Computed values

tetragonal ordered Li0.5K0.5Br (P4/mmm, tetragonal) was studied in PET-OMAD-S (machine-learned potential), where its V/N equals 25.6 A^3/atom. orthorhombic K2MnS2 (Ibam, orthorhombic) (-1.6% uniaxial strain along [100]) was studied in MACE-MPA-0+D3(BJ) (machine-learned potential), where its V/N equals 26.7 A^3/atom. Measurements on unstrained K2MnS2 (Ibam) find a volume of 27.06 Å³/atom (diffraction). Mn6PAs3 (Cmc21) was studied in DFT (PBE), where its V/N equals 13.8 A^3/atom. Within EAM (force field), trigonal CoNiAl (P3m1, trigonal) (-1.5% biaxial strain in the (10-10) plane) is found to have a V/N of 11.5 A^3/atom. Within r²SCAN+rVV10, Pb4C3Ge (R3m) is found to have a V/N of 21.4 A^3/atom. tetragonal CaSnHf2O6 (P4/mmm, tetragonal) (at 2 GPa) was studied in PET-OMat-S (machine-learned potential), where its V/N equals 13.8 A^3/atom. orthorhombic Co2PtPd (Pmmm, orthorhombic) (-1.5% biaxial strain in the (001) plane) was studied in DFT (PBEsol), where its V/N equals 12.5 A^3/atom. Within DFT (r2SCAN), BC8 germanium is found to have a V/N of 21.2 A^3/atom. Measurements on Ge (Fd-3m) find a volume of 22.64 Å³/atom (298 K, diffraction). AlB5As6 (Amm2) was studied in rev-vdW-DF2, where its V/N equals 19.4 A^3/atom. Within DFT (PBEsol), orthorhombic W2MoSi6 (C222, orthorhombic) (-0.5% biaxial strain in the (010) plane) is found to have a V/N of 13.2 A^3/atom. CrBr2 (C2/m) (at 3 GPa) was studied in DFT-LDA (remark: not the ground state; doubtful: it relaxed to a cell whose proportions differ from the given one's by over 8%), where its V/N equals 21.8 A^3/atom. Within PET-OMAD-S (machine-learned potential), ZrSi2Nb2N5 (R3m) is found to have a V/N of 9.8 A^3/atom.